Calculated properties

With HSEsol, we obtain for antifluorite Mg2Sn (Fm-3m, #225) a formation energy from the elements of -0.26 eV per atom. As measured, it has a formation enthalpy of -76.57 kJ/mol.
With DFT-HSE06, we obtain for URu2Si2 (I4/mmm, #139) (remark: without LO-TO splitting) a highest optical phonon frequency at Γ of 418 cm-1. Experimentally, URu2Si2 (I4/mmm) has a highest zone-centre phonon of 434 cm⁻¹ (body-centred tetragonal, single crystal, 300 K, Raman scattering).